DFT results

At the r²SCAN+D4 level, Pt2SeBr2 (space group I-4m2) shows a calculated bandgap energy of 0.99 eV.

At the PBEsol level, CdPoO3 (space group Cc, No. 9) shows a calculated bandgap energy of 2.32 eV.

According to r²SCAN+rVV10, PtCu2Te2I2 (space group P-3m1, No. 164) has a calculated bandgap energy of 0.64 eV.

At the r2SCAN level, CuNiSi (space group P63/mmc, No. 194) shows a calculated bandgap energy of 0.00 eV.

According to r²SCAN+rVV10, NbK2Br4F2 (space group C2/m, No. 12) has a calculated bandgap energy of 1.38 eV.

At the r2SCAN level, InAuY (space group P-62m, No. 189) (without spin polarization) shows a calculated bandgap energy of 0.00 eV.

According to r²SCAN+D4, alpha-P4S5 has a calculated bandgap energy of 2.47 eV.

According to HSE06, RbPd2AuS4 (space group Cmmm) has a calculated bandgap energy of 1.56 eV.

According to r²SCAN+U, PtCoLi4O6 (space group C2, No. 5) has a calculated bandgap energy of 1.02 eV.

In experiments on Tl2SiS3 (P-1), the band gap is 2.6 eV. According to r2SCAN, Tl2SiS3 (space group P-1, No. 2) has a calculated bandgap energy of 2.43 eV.

At the HSE06 level, AgLi2P (space group P63/mmc, No. 194) shows a calculated bandgap energy of 0.00 eV.

When CuBS2 (I-42d) is measured, the band gap is 3.61 eV (powder, UV-Vis diffuse reflectance). According to an optimally tuned hybrid with spin-orbit coupling, chalcopyrite CuBS2 has a calculated bandgap energy of 2.94 eV.

At the r2SCAN level, Sn2AuAs2 (space group R-3m, No. 166) shows a calculated bandgap energy of 0.00 eV.

At the r²SCAN+rVV10 level, AlP3O9 (space group P43212, No. 96) (without spin polarization) shows a calculated bandgap energy of 6.65 eV.

According to HSE06, In2Ca4Te5 (space group R-3m, No. 166) has a calculated bandgap energy of 0.45 eV.

At the HSE06 level, Sn3P2S7 (space group R3, No. 146) shows a calculated bandgap energy of 2.03 eV.

According to HSE06, BeFeSi (space group P3212, No. 153) has a calculated bandgap energy of 1.12 eV.

According to r2SCAN, NaHfTe2 (space group R-3m) has a calculated bandgap energy of 0.00 eV.

At the PBE level, Mn2Cr4Ba3As6 (space group I4/mmm, No. 139) shows a calculated bandgap energy of 0.00 eV.

At the HSE06 level, AgLuS2 (space group R-3m, No. 166) shows a calculated bandgap energy of 3.07 eV.

At the r2SCAN level, CoNaCs2As2 (space group C2/m, No. 12) shows a calculated bandgap energy of 0.14 eV.

According to HSE06, HfSrF6 (space group P-31c, No. 163) has a calculated bandgap energy of 9.45 eV.

According to HSE06, Al2BiAs (space group I-42d) has a calculated bandgap energy of 1.40 eV.

At the r²SCAN+U level, Cs7Mn2F11 (space group I4/mmm) shows a calculated bandgap energy of 4.18 eV.

According to PBE, Sn2TaTi3B4 (space group P-6m2, No. 187) has a calculated bandgap energy of 0.00 eV.

At the HSE06 level, Hg3TlO2F3 (space group C2, No. 5) shows a calculated bandgap energy of 2.87 eV.

At the HSE06 level, Mg2BN2Cl (space group C2/m, No. 12) shows a calculated bandgap energy of 3.73 eV.

At the r2SCAN level, Th2Y2O7 (space group R-3m, No. 166) shows a calculated bandgap energy of 4.56 eV.

Experimentally, BaS (rock salt, Fm-3m) has a band gap of 3.8 eV. According to HSEsol, BaS (space group P63/mmc, No. 194) has a calculated bandgap energy of 3.05 eV.

According to r²SCANh, CaMg2Sb2 (space group P-3m1) has a calculated bandgap energy of 1.60 eV.

According to r2SCAN, Zn2RaP2 (space group Pnma, No. 62) has a calculated bandgap energy of 0.68 eV.

According to HSEsol, MgZnBe4N4 (space group R3m) has a calculated bandgap energy of 3.29 eV.